First-principles data

crystal, symmetry, method, result, experiment
Mg2GeSe4, "I-4, tetragonal", HSEsol, calculated minimum vertical gap between the valence and conduction bands 2.59 eV; mass density 4.07 g/cm^3; energy above the convex hull of competing phases 72 meV atom⁻¹, "Mg2GeSe4 (orthorhombic, Pnma): band gap = 2.02 eV (single crystal)"
TaNaO2, "R3m, rhombohedral", HSE06 hybrid DFT, calculated minimum vertical gap between the valence and conduction bands 2.78 eV, -
Bi2Li8O7, "Cm, monoclinic", r2SCAN meta-GGA, calculated minimum vertical gap between the valence and conduction bands 3.38 eV, -
NiO(OH), Pmn21, HSE06 hybrid DFT, calculated minimum vertical gap between the valence and conduction bands 1.10 eV, -
CuN2H6Br, "C2/c, monoclinic", HSE06 hybrid DFT, calculated minimum vertical gap between the valence and conduction bands 3.50 eV, -
NaHF5B, "C2, monoclinic", HSE06 hybrid DFT, calculated minimum vertical gap between the valence and conduction bands 10.00 eV, -
InTlRb2H4, "Pmmn, orthorhombic", HSE06 hybrid DFT, calculated minimum vertical gap between the valence and conduction bands 1.02 eV; calculated band-gap energy (incl. SOC) 1.08 eV; mass density 4.20 g/cm^3; energy above the convex hull of competing phases 26 meV atom⁻¹, -
RbIF4, "I4/mcm, tetragonal", HSE06 hybrid DFT, calculated minimum vertical gap between the valence and conduction bands 4.59 eV, -
CdBiSe2Br, "C2/m, monoclinic", HSE06 hybrid DFT, calculated minimum vertical gap between the valence and conduction bands 2.02 eV, -
lithium hexafluorophosphate, "P312, trigonal", HSE06 hybrid DFT, calculated minimum vertical gap between the valence and conduction bands 10.77 eV, -
CdNaRbO2, "Pnma, orthorhombic", HSE06 hybrid DFT, calculated minimum vertical gap between the valence and conduction bands 2.65 eV; mass density 4.88 g/cm^3, -
TaSbO4, "C2/c, monoclinic", r²SCAN+D4, calculated minimum vertical gap between the valence and conduction bands 2.96 eV, "TaSbO4 (Pna21): band gap = 3.7 eV (powder, diffuse reflectance)"
AuCuBaO4, "C2/m, monoclinic", r2SCAN meta-GGA, calculated minimum vertical gap between the valence and conduction bands 1.30 eV, -
CrCsO2, "I-42d, tetragonal", HSE06 hybrid DFT, calculated minimum vertical gap between the valence and conduction bands 1.77 eV, -
LaHSe, "P6_3/mmc, hexagonal", HSEsol, calculated minimum vertical gap between the valence and conduction bands 2.78 eV; mass density 6.37 g/cm^3; energy above the convex hull of competing phases -112 meV atom⁻¹, -
InNaTe2, "I4/mcm, tetragonal", HSE06 hybrid DFT, calculated minimum vertical gap between the valence and conduction bands 1.55 eV, -
FeNbO4, Pnc2, r²SCAN+rVV10, calculated minimum vertical gap between the valence and conduction bands 1.86 eV, "FeNbO4 (alloy, Pbcn): band gap = 2.08 eV (photoelectrochemical spectral response)"
RbMnO4, I41/a, HSE06 hybrid DFT, calculated minimum vertical gap between the valence and conduction bands 3.24 eV, -
Lu2PbSe4, "I4_1/amd, tetragonal", HSE06+D3, calculated minimum vertical gap between the valence and conduction bands 2.42 eV; mass density 7.75 g/cm^3; energy above the convex hull of competing phases 85 meV atom⁻¹, "Lu2PbSe4 (orthorhombic, Pnma): density = 7.8206 g/cm³ (calculated from X-ray cell)"
Sb2SeS2, "P2_1, monoclinic", HSE06 hybrid DFT, calculated minimum vertical gap between the valence and conduction bands 1.86 eV, "Sb2SeS2 (alloy, Pnma): band gap = 1.42 eV (film, optical transmission)"
sodium aurate, "Pmmm, orthorhombic", HSE06 hybrid DFT, calculated minimum vertical gap between the valence and conduction bands 3.09 eV, -
NaTlCdTe2, I-4m2, HSE06 hybrid DFT, calculated minimum vertical gap between the valence and conduction bands 1.95 eV, -
Al2InP3, "P6_1, hexagonal", HSE06 hybrid DFT, calculated minimum vertical gap between the valence and conduction bands 2.71 eV; mass density 3.29 g/cm^3, -
Th3Pt3Sb4, I-43d, r²SCAN+rVV10, calculated minimum vertical gap between the valence and conduction bands 1.11 eV, -
Mn2CoF6, "P-1, triclinic", r²SCAN+U, calculated minimum vertical gap between the valence and conduction bands 3.26 eV, -
delafossite-type copper tantalum nitride, -, HSE06 hybrid DFT, calculated minimum vertical gap between the valence and conduction bands 1.74 eV, -
InBaS2Br, "C222_1, orthorhombic", HSE06 hybrid DFT, calculated minimum vertical gap between the valence and conduction bands 3.30 eV, -
Sn2OI2, "Ibam, orthorhombic", HSE06 hybrid DFT, calculated minimum vertical gap between the valence and conduction bands 2.41 eV, -
TiSrLi2O4, "I-42m, tetragonal", HSE06 hybrid DFT, calculated minimum vertical gap between the valence and conduction bands 6.51 eV, -
BiOF, R-3m, HSE06 hybrid DFT, calculated minimum vertical gap between the valence and conduction bands 4.43 eV, BiOF (P4/nmm): band gap = 3.6 eV (approximate value)
strontium hafnate, "R-3c, rhombohedral", r2SCAN meta-GGA, calculated minimum vertical gap between the valence and conduction bands 4.72 eV, "SrHfO3 (Pnma): band gap = 6.1 eV (film, spectroscopic ellipsometry)"
PtSiS, Pca21, HSE06 hybrid DFT, calculated minimum vertical gap between the valence and conduction bands 2.30 eV, -